Simulation summary

| compound | space group | system | method | result | expt. |
|---|---|---|---|---|---|
| dipotassium triselenide | Cmc2$_1$, no. 36 | -3% (010) biaxial strain, out-of-plane dimension fixed | GGA-PBE | mean electron effective mass 0.55 m_e | - |
| TiTaMo6 | P4/mmm | +1% uniaxial strain along [100] | GGA-PBE | lattice constant c 6.345 Å; density 10.38 g/cm³; mean distance to the nearest neighbour 2.738 Å; shortest distance from Ti to its first shell of neighbours 2.734 Å; longest distance from Ti to its first shell of neighbours 2.763 Å; mean transverse strain -0.332 % | - |
| lead difluoride | Fm$\bar{3}$m, no. 225 | - | PET-OMAD-S (machine-learned potential) | volume 17 Å³/atom | volume = 17.46 Å³/atom (diffraction) |
| K$_2$MgFeF$_6$ | C2/m, no. 12 | - | GGA-PBE | lattice constant a 11.32 Å; lattice constant b 3.217 Å; lattice constant c 7.767 Å; density 3.199 g/cm³; mean distance to the nearest neighbour 2.188 Å; β of the conventional cell 90.69 ° | - |